Computed values

Ba$_2$ZrSnO$_6$ [P4/mmm] was studied in DFT-PBEsol (remark: doubtful), where its directionally averaged hole effective mass (harmonic mean) equals 1.336 m₀.
As measured, LiCrO2 (R-3m) has an ordered moment of 2.68 μB (for Cr, give or take 0.13). O3-LiCrO$_2$ (antiferromagnetic order between adjacent (11-20) planes) was studied in PBEsol+U, where its maximum site-projected spin moment equals 2.932 μ_B.
Within MEAM (force field), Ti$_5$Ni$_3$ [P4/mmm] (under biaxial strain of -1.2% in the (001) plane) is found to have an average volume per atom of 14 Å3/atom.
WTi3O8 [Immm] (-2.4% biaxial strain in the (001) plane) was studied in DFT-PBEsol (remark: doubtful), where its strain energy equals 24.73 meV/atom and its average in-plane stress (tensile positive) equals -15.72 GPa.
Within HSE12s, MnB$_4$ [Immm] (UUD spin structure) is found to have a calculated band gap of 0.0 eV.
KIrS$_2$ [P-3m1] was studied in DFT-r2SCAN, where its average electron effective mass equals 0.45 m₀.
Within PBEsol+D3(BJ), CsNaMgPb [Ama2] (remark: doubtful: the average over energy may be far from the value at the Fermi level itself, and can even change the other way) is found to have a DOS near E$_F$ (about ±0.2 eV) of 0.392 states/eV per atom.
CN$_6$O [Pnma] (under biaxial strain of +0.75% in the (001) plane) was studied in r²SCAN0, where its calculated direct gap E$_g$,dir equals 5.851 eV.
Within GFN1-xTB (tight binding), GaAl$_5$P$_4$As$_2$ [Cm] (under biaxial strain of +2% in the (001) plane) is found to have a strain energy of 6.074 meV/atom and an average in-plane stress (tensile positive) of 2.168 GPa.
Li$_2$NiPbO$_4$ [P2/m] was studied in DFT-HSE06, where its maximum site-projected spin moment equals 1.736 μ_B.
MgLa$_2$SiS$_6$ [R-3] was studied in DFT-PBEsol, where its average volume per atom equals 20 Å3/atom.
Within DFT (LDA), L21 MnIr$_2$Si is found to have a DOS near E$_F$ (about ±0.2 eV) of 0.889 states/eV per atom, a mean Fermi velocity ⟨v$_F$⟩ of 2.412 10⁵ m/s, a spin polarization near E$_F$ of -35.33 % and a maximum site-projected spin moment of 3.321 μ_B.
Within DFT-HSE06, Nb$_{10}$Ge$_7$ [P-31m] is found to have a calculated band gap of 0.0 eV.
NiPd$_8$In$_5$ [Amm2] was studied in PBEsol+DMFT, where its largest paramagnetic-state d-shell local moment at long times equals 0.358 μ_B, its max. instantaneous d moment equals 1.018 μ_B and its quasiparticle mass enhancement equals 1.410.
Experimentally, TiSe (P63/mmc) has a = 3.572, c = 6.205 Å (NiAs type). Within DFT-r2SCAN, NiAs-type TiSe [P63/mmc] is found to have a D$_{calc}$ of 6.140 g/cm3, an avg. NN distance r$_{NN}$ of 2.600 Å, a lattice parameter a of 3.427 Å, a length of lattice vector c of 6.747 Å and an average nearest-neighbor distance at the 6-coordinate Se site of 2.600 Å.
Within DFT-HSE06, CuCAsS [R3m] is found to have a D$_{calc}$ of 3.519 g/cm3, an avg. NN distance r$_{NN}$ of 1.831 Å, a lattice parameter a of 3.982 Å, a length of lattice vector c of 18.82 Å and a mean first-shell distance at the As site of 1.653 Å.
Mg2C3 [Pnnm] was studied in PBEsol+D3, where its average volume per atom equals 12 Å3/atom.
Within MACE-MPA-0 (machine-learned potential), CrCu$_5$P [P4/mmm] (remark: not the ground state) is found to have a VRH shear modulus G of 38.24 GPa, a Hill-averaged Young's modulus of 103.8 GPa, a C11 of 147.2 GPa, a C12 of 103.0 GPa, a C13 of 106.5 GPa and a C33 of 158.8 GPa.
RuNi$_3$Pt$_2$ [P3m1] was studied in DFT-PBEsol, where its E$_f$ equals 0.1 eV atom⁻¹.
Within DFT-PBEsol, Ni$_6$Zn$_2$N [P4/mmm] is found to have a calculated band gap of 0.0 eV.
hexagonal Ce-Pd-Zn compound CePd₂Zn₃ [P6/mmm] was studied in PBEsol+SOC, where its net magnetization equals 0.1 μB/atom.
Pb$_3$ZrTi$_2$O$_9$ [P4/mmm] was studied in DFT (LDA) (remark: doubtful: it includes the strain energy of another functional's geometry), where its E$_f$ equals -2.6 eV atom⁻¹.
Within DFT-HSE06, Hf$_2$AlO [P6$_3$/mmc] is found to have a bulk modulus B of 161 GPa.
Within DFT-r2SCAN, Sc$_3$Li$_4$ [I4/mmm] is found to have a D$_{calc}$ of 1.796 g/cm3, an avg. NN distance r$_{NN}$ of 2.957 Å, a lattice parameter a of 3.467 Å, a length of lattice vector c of 25.02 Å and a mean first-shell distance at the Li site of 3.126 Å.